DFT results

Task: estimate the GFN1-xTB (tight binding) result for SiGe in P63/mmc.
Answer: volume 18.6 Å³/atom

Q: What does LDA give for In2BSbAs2 in Imm2 (-1.5% biaxial strain in the (001) plane)?
A: The volume is 23.6 Å³/atom.

As measured, KI (Fm-3m) has a volume of 44.09 Å³/atom (diffraction).
Task: estimate the PBE result for B2 KI.
Answer: volume 41.0 Å³/atom

Q: What does SevenNet-0 (machine-learned potential) give for Co2Fe in C2/m ((001) plane strained biaxially by +1.5%)?
A: The volume is 10.8 Å³/atom.

Q: What does r²SCAN+rVV10 give for YLiPCl in R3m ((0001) plane strained biaxially by +0.75%)?
A: The volume is 22.3 Å³/atom.

Task: estimate the PBE result for InYSb2N4 in Pmm2.
Answer: volume 15.0 Å³/atom

Q: What does PW91 give for Mg2Bi in Fm-3m?
A: The volume is 30.2 Å³/atom.

Task: estimate the PBE result for Ge2SnZrO6 in Fm-3m.
Answer: volume 13.7 Å³/atom

Q: What does SevenNet-0 (machine-learned potential) give for In2Sc2YN5 in Cm ((001) plane strained biaxially by +1%)?
A: The volume is 12.9 Å³/atom.

In experiments on unstrained Zr2La2O7 (Fd-3m), the volume is 14.35 Å³/atom (diffraction).
Task: estimate the PBEsol result for Zr2La2O7 pyrochlore (uniaxially strained by -1% along [111]).
Answer: volume 14.0 Å³/atom

Q: What does rigid-ion Morse (force field) give for monoclinic Li2ZrO3 in C2/c (+1% biaxial strain in the (001) plane)?
A: The volume is 10.2 Å³/atom.

Task: estimate the PET-OMat-S (machine-learned potential) result for TaSbS5 in I4mm (remark: doubtful: it relaxed to a cell whose proportions differ from the given one's by over 8%).
Answer: volume 40.9 Å³/atom

Task: estimate the PET-MAD-S 1.6 (machine-learned potential) result for Al3GaIn2N6 in P3m1 (under 10 GPa).
Answer: volume 11.6 Å³/atom

Q: What does LDA give for InVP2Br2 in P-6m2 (-1% biaxial strain in the (0001) plane)?
A: The volume is 21.5 Å³/atom.

Q: What does PBE+D3(BJ) give for ordered Cd0.5Hg0.5Se in P-4m2 ((001) plane strained biaxially by +1%)?
A: The volume is 29.2 Å³/atom.

Measurements on unstrained HgI2 (P42/nmc) find a volume of 39.46 Å³/atom (diffraction).
Task: estimate the PBE+D3(BJ) result for α-HgI2 in P42/nmc (+1.2% biaxial strain in the (001) plane).
Answer: volume 40.3 Å³/atom

Task: estimate the LDA result for MoNbS4 in P2/m (under 1 GPa).
Answer: volume 16.7 Å³/atom

Q: What does SevenNet-0 (machine-learned potential) give for Al2CuPt in Cm?
A: The volume is 14.3 Å³/atom.

Task: estimate the r²SCAN result for NaSr2Ta3O10 in P4/mmm.
Answer: volume 14.5 Å³/atom

Q: What does PBEsol give for B2CS in R3m (at 4.5 GPa)?
A: The volume is 8.7 Å³/atom.

Measurements on BN (F-43m) find a volume of 5.91 Å³/atom (diffraction).
Task: estimate the GFN1-xTB (tight binding) result for BN in P-6m2.
Answer: volume 9.3 Å³/atom

Task: estimate the MACE-MPA-0 (machine-learned potential) result for ordered Sb2S1.5Te1.5 in Immm (remark: doubtful: it relaxed to a cell whose proportions differ from the given one's by over 8%).
Answer: volume 28.1 Å³/atom

Task: estimate the SevenNet-l3i5 (machine-learned potential) result for AlGa2ScO6 in R3 (R3-type order, 50% pairs of dissimilar atoms).
Answer: volume 10.1 Å³/atom

Q: What does r²SCAN give for AgLaSb2 in P4/nmm?
A: The volume is 26.8 Å³/atom.

In experiments on unstrained FeF2 (P42/mnm), the volume is 12.16 Å³/atom (diffraction).
Q: What does MACE-MPA-0 (machine-learned potential) give for rutile FeF2 ((001) plane strained biaxially by +1%)?
A: The volume is 13.1 Å³/atom.

Task: estimate the rVV10 result for GaB2N2Sb in Cm.
Answer: volume 19.4 Å³/atom

Q: What does PBEsol give for ordered LiTa0.5Nb0.5O3 in P4/m?
A: The volume is 11.3 Å³/atom.

Task: estimate the r²SCAN result for MgZnSe2 in Cm (+1.6% biaxial strain in the (100) plane).
Answer: volume 24.9 Å³/atom

Q: What does LAK give for ordered ZnS0.5Se0.5 in P3m1?
A: The volume is 22.1 Å³/atom.

Q: What does PET-MAD-S 1.6 (machine-learned potential) give for Ti2W3 in Fmmm?
A: The volume is 16.1 Å³/atom.

Q: What does GFN1-xTB (tight binding) give for ordered Sn0.375Ge0.625 in Cm?
A: The volume is 26.2 Å³/atom.

Q: What does SevenNet-0 (machine-learned potential) give for AlRuLa2O6 in I4/m ((001) plane strained biaxially by +0.5%)?
A: The volume is 12.0 Å³/atom.